Calculations on InGaAl2N4 (space group P-4m2) with DFT-PBE (remark: doubtful) yield an E_f of -0.7 eV/atom.

With PET-OMAD-S (machine-learned potential), we obtain for TaWC2 (space group Fd-3m) an E_f of -0.3 eV/atom.

Calculations on MnCoNi6 (space group P4/mmm) with DFT-PBEsol yield an E_f of 0.0 eV/atom.

With SevenNet-l3i5 (machine-learned potential), we obtain for Tl3As5O9 (space group P31m) an E_f of -1.1 eV/atom.

With MACE-MPA-0 (machine-learned potential), we obtain for AuAg2Bi (space group P-6m2) an E_f of 0.1 eV/atom.

With SevenNet-0 (machine-learned potential), we obtain for AuCuSn2 (space group P-3m1) an E_f of -0.1 eV/atom.

With MACE-MPA-0 (machine-learned potential), we obtain for ZnGeO3 (space group C2/c) an E_f of -1.7 eV/atom.

With MACE-MPA-0 (machine-learned potential), we obtain for MgSn3O4 (space group P4mm) (remark: doubtful: it includes the strain energy of another functional's geometry) an E_f of -1.7 eV/atom.

With MACE-MPA-0 (machine-learned potential), we obtain for SnGeSi3 (space group R3m) an E_f of 0.1 eV/atom.

With PET-OMat-S (machine-learned potential), we obtain for ZnSnN2 (space group P3m1) an E_f of 0.1 eV/atom.

With DFT (LDA), we obtain for Zr3O (space group R-3c) (remark: doubtful: it includes the strain energy of another functional's geometry) an E_f of -1.6 eV/atom.

With PET-MAD-S 1.6 (machine-learned potential), we obtain for Al4PAs3 (space group Cm) an E_f of -0.6 eV/atom.

With DFT (r2SCAN), we obtain for Pb2HfSnO6 (space group I4mm) an E_f of -2.2 eV/atom.

Calculations on AgNiAl2 (space group R3m) with PET-OMat-S (machine-learned potential) yield an E_f of -0.1 eV/atom.

With PET-MAD-S 1.6 (machine-learned potential), we obtain for Ba2PdH6 (space group Cmce) an E_f of -0.6 eV/atom.

With DFT (LDA), we obtain for SnSi2 (space group P3m1) an E_f of 0.1 eV/atom.

Calculations on RuCoNiSi6 (space group I4mm) with SevenNet-0 (machine-learned potential) yield an E_f of -0.4 eV/atom.

Calculations on Ca2NI (space group R-3m) with SevenNet-0 (machine-learned potential) yield an E_f of -1.3 eV/atom.

Calculations on LiAsO2 (space group P4mm) with PBE+D3(BJ) yield an E_f of -1.4 eV/atom.

Calculations on TbFe4B (space group P6/mmm) with DFT-PBE yield an E_f of -0.2 eV/atom.

Calculations on MnPdOSe (space group Cm) with DFT (LDA) yield an E_f of -0.7 eV/atom.

With DFT (LDA), we obtain for GeGa3SbS7 (space group P3m1) an E_f of -0.5 eV/atom.

Calculations on TaW3S8 (space group P-6m2) with r2SCAN+D3(BJ) yield an E_f of -1.0 eV/atom.

With r2SCAN+rVV10, we obtain for Ge2SiC (space group Cm) (remark: doubtful: it includes the strain energy of another functional's geometry) an E_f of 0.5 eV/atom.

With DFT (LDA), we obtain for Sn2Ge2Se3Te (space group P4/mmm) an E_f of -0.2 eV/atom.

Calculations on Ge2ZrSnO6 (space group Amm2) with LAK (remark: doubtful: it includes the strain energy of another functional's geometry) yield an E_f of -1.9 eV/atom.

With PET-OMAD-S (machine-learned potential), we obtain for In3AlSb2As2 (space group C2) an E_f of -0.2 eV/atom.

With DFT-PBE, we obtain for RhO2 (space group I4_1/amd) an E_f of -0.6 eV/atom. In the lab, RhO2 (P42/mnm) shows a formation enthalpy of -245 kJ/mol (extrapolated from measurements at 850 to 1,050 K, at 298 K, from a solid-state electrochemical cell's emf).

With WC, we obtain for ZrHg3 (space group Pm-3m) an E_f of -0.2 eV/atom.

With PBE+rVV10L, we obtain for HfZr3Se8 (space group C2/c) (remark: doubtful: it includes the strain energy of another functional's geometry) an E_f of -1.2 eV/atom.

With LAK, we obtain for ZrNbSn2S4Se4 (space group P3m1) (remark: doubtful: it includes the strain energy of another functional's geometry) an E_f of -0.8 eV/atom.

Calculations on Gd2CuAl12 (space group P4/nbm) with PBE+U yield an E_f of -0.2 eV/atom.